First-principles data

crystal & symmetry & theory & result & lab value \\
\hline
Li5 Sn2 & #166 & r2SCAN & highest mode slope 13.0 cm-1/GPa; highest mode Gruneisen parameter 1.09; least Gruneisen parameter of modes from 50 cm-1 0.9; bulk modulus 31 GPa & - \\
Au2 Ba1 O4 & #88 & r2SCAN & highest mode slope 3.9 cm-1/GPa; highest mode Gruneisen parameter 0.62; least Gruneisen parameter of modes from 50 cm-1 0.1; bulk modulus 98 GPa & - \\
alpha-ZnC$_2$O$_4$·2H$_2$O & - & r²SCAN+rVV10 & highest mode slope -13.5 cm-1/GPa; highest mode Gruneisen parameter -0.09; bulk modulus 23 GPa & - \\
CaMn2SnO6 & R3 & r²SCAN+U & highest mode slope 3.0 cm-1/GPa; highest mode Gruneisen parameter 0.71; least Gruneisen parameter of modes from 50 cm-1 0.5; bulk modulus 142 GPa & - \\
4H-AlN & #186 & r2SCAN & highest mode slope 4.2 cm-1/GPa; highest mode Gruneisen parameter 1.03; least Gruneisen parameter of modes from 50 cm-1 -0.12; bulk modulus 211 GPa & AlN (wurtzite, P63mc): bulk modulus 211 GPa \\
BaCu2Se2 & Pnma & r2SCAN & highest mode slope 5.7 cm-1/GPa; highest mode Gruneisen parameter 1.83; least Gruneisen parameter of modes from 50 cm-1 1.4; bulk modulus 63 GPa & - \\
Sc3MgN & Pm-3m & r2SCAN & highest mode slope 8.4 cm-1/GPa; highest mode Gruneisen parameter 2.07; least Gruneisen parameter of modes from 50 cm-1 0.35; bulk modulus 97 GPa & - \\
Sb2 Sn1 Te4 & #166 & r²SCAN+rVV10 & highest mode slope 2.8 cm-1/GPa; highest mode Gruneisen parameter 0.50; least Gruneisen parameter of modes from 50 cm-1 -0.1; bulk modulus 32 GPa & bulk modulus 31.6 GPa (300 K, high-pressure powder XRD) \\
B1 MgO & - & r2SCAN & highest mode slope 5.7 cm-1/GPa; highest mode Gruneisen parameter 2.36; least Gruneisen parameter of modes from 50 cm-1 2.36; bulk modulus 167 GPa & bulk modulus 163.1 GPa (experimental value quoted from Sinogeikin and Bass) \\
Cd1 Mg5 S6 & #12 & r2SCAN & highest mode slope 4.6 cm-1/GPa; highest mode Gruneisen parameter 1.10; least Gruneisen parameter of modes from 50 cm-1 0.83; bulk modulus 80 GPa & - \\
Cr1 S3 Sb1 & #62 & r²SCAN+rVV10 & highest mode slope 3.8 cm-1/GPa; highest mode Gruneisen parameter 0.49; least Gruneisen parameter of modes from 50 cm-1 0.0; bulk modulus 47 GPa & - \\
CuPN2 & I-42d & r2SCAN & highest mode slope 4.0 cm-1/GPa; highest mode Gruneisen parameter 0.88; least Gruneisen parameter of modes from 50 cm-1 0.3; bulk modulus 221 GPa & - \\
rutile NiF2 & P42/mnm & r²SCAN+U & highest mode slope 7.0 cm-1/GPa; highest mode Gruneisen parameter 1.62; least Gruneisen parameter of modes from 50 cm-1 -15.3; bulk modulus 125 GPa & bulk modulus 120.7 GPa (adiabatic) \\
Fe15Co & Pm-3m & r2SCAN & highest mode slope 3.3 cm-1/GPa; highest mode Gruneisen parameter 2.19; least Gruneisen parameter of modes from 50 cm-1 1.2; bulk modulus 203 GPa & - \\
Co1 Ge1 La1 & #129 & r2SCAN & highest mode slope 5.6 cm-1/GPa; highest mode Gruneisen parameter 1.58; least Gruneisen parameter of modes from 50 cm-1 0.5; bulk modulus 61 GPa & - \\
O4 Si1 Zn2 & #122 & r2SCAN & highest mode slope 6.0 cm-1/GPa; highest mode Gruneisen parameter 0.96; least Gruneisen parameter of modes from 50 cm-1 -2.5; bulk modulus 150 GPa & - \\
Sc3Co2Si3 & Cmcm & r2SCAN & highest mode slope 4.1 cm-1/GPa; highest mode Gruneisen parameter 1.26; least Gruneisen parameter of modes from 50 cm-1 0.1; bulk modulus 126 GPa & - \\
olivine-type MgAl$_2$S$_4$ & - & r2SCAN & highest mode slope 6.3 cm-1/GPa; highest mode Gruneisen parameter 0.87; least Gruneisen parameter of modes from 50 cm-1 0.2; bulk modulus 70 GPa & - \\
C5 Hf8 N3 & #166 & r2SCAN & highest mode slope 3.2 cm-1/GPa; highest mode Gruneisen parameter 1.19; least Gruneisen parameter of modes from 50 cm-1 1.19; bulk modulus 259 GPa & - \\
Bi1 La3 O3 & #12 & r2SCAN & highest mode slope 6.5 cm-1/GPa; highest mode Gruneisen parameter 1.17; least Gruneisen parameter of modes from 50 cm-1 -0.15; bulk modulus 81 GPa & - \\
B1 Ba3 O7 P1 & #186 & r2SCAN & highest mode slope 8.1 cm-1/GPa; highest mode Gruneisen parameter 0.47; least Gruneisen parameter of modes from 50 cm-1 -0.03; bulk modulus 69 GPa & - \\
As2 Cd1 & #98 & r²SCAN+rVV10 & highest mode slope 3.7 cm-1/GPa; highest mode Gruneisen parameter 0.68; least Gruneisen parameter of modes from 50 cm-1 -0.7; bulk modulus 47 GPa & - \\
LaRhIn & P-62m & r2SCAN & highest mode slope 4.3 cm-1/GPa; highest mode Gruneisen parameter 2.30; least Gruneisen parameter of modes from 50 cm-1 1.5; bulk modulus 90 GPa & - \\
Ge1 Sb2 Ti5 & #140 & r2SCAN & highest mode slope 3.9 cm-1/GPa; highest mode Gruneisen parameter 1.47; least Gruneisen parameter of modes from 50 cm-1 0.9; bulk modulus 128 GPa & - \\
Ba1 La2 N6 Ta2 & #139 & r2SCAN & highest mode slope 2.3 cm-1/GPa; highest mode Gruneisen parameter 0.38; least Gruneisen parameter of modes from 50 cm-1 0.38; bulk modulus 134 GPa & - \\
ErAu2In & Fm-3m & r2SCAN & highest mode slope 2.6 cm-1/GPa; highest mode Gruneisen parameter 2.40; least Gruneisen parameter of modes from 50 cm-1 2.4; bulk modulus 107 GPa & - \\
Ta1 W3 & #225 & r2SCAN & highest mode slope 1.1 cm-1/GPa; highest mode Gruneisen parameter 1.61; least Gruneisen parameter of modes from 50 cm-1 1.61; bulk modulus 291 GPa & - \\
Ga1 Pt1 Ti1 & #194 & r2SCAN & highest mode slope 2.1 cm-1/GPa; highest mode Gruneisen parameter 1.21; least Gruneisen parameter of modes from 50 cm-1 -0.3; bulk modulus 159 GPa & - \\
Cu1 Si1 Ti1 & #62 & r2SCAN & highest mode slope 4.4 cm-1/GPa; highest mode Gruneisen parameter 1.75; least Gruneisen parameter of modes from 50 cm-1 1.0; bulk modulus 161 GPa & - \\
antifluorite Mg$_2$Si & - & r2SCAN & highest mode slope 9.0 cm-1/GPa; highest mode Gruneisen parameter 1.84; least Gruneisen parameter of modes from 50 cm-1 1.31; bulk modulus 58 GPa & bulk modulus 55 GPa \\
Rh3 Si2 Sm1 & #191 & r2SCAN & highest mode slope 4.2 cm-1/GPa; highest mode Gruneisen parameter 1.87; least Gruneisen parameter of modes from 50 cm-1 0.2; bulk modulus 186 GPa & - \\
1T-NbS$_2$ & #164 & r²SCAN+rVV10 & highest mode slope 3.5 cm-1/GPa; highest mode Gruneisen parameter 0.33; least Gruneisen parameter of modes from 50 cm-1 0.33; bulk modulus 38 GPa & NbS2 (3-layer polytype, R3m): bulk modulus 57 GPa (powder X-ray diffraction in a diamond anvil cell to 14 GPa) \\